Simulation summary

## KCu2S2 (Pnma)
r2SCAN+rVV10 results
cell volume per atom: 17.9 Å^3/atom

## BS4 (I41/amd)
r2SCAN+rVV10 results
remark: the magnetic order is undecided
net spin moment: 0.15 Bohr magnetons per atom

## CuITe2 (#14)
HSE06+D3 results
formation energy from the elements: -0.15 eV atom⁻¹

## AuBa (#225)
r2SCAN results
cell volume per atom: 36.8 Å^3/atom
experiment: AuBa (Pnma): volume = 32.83 Å³/atom (diffraction)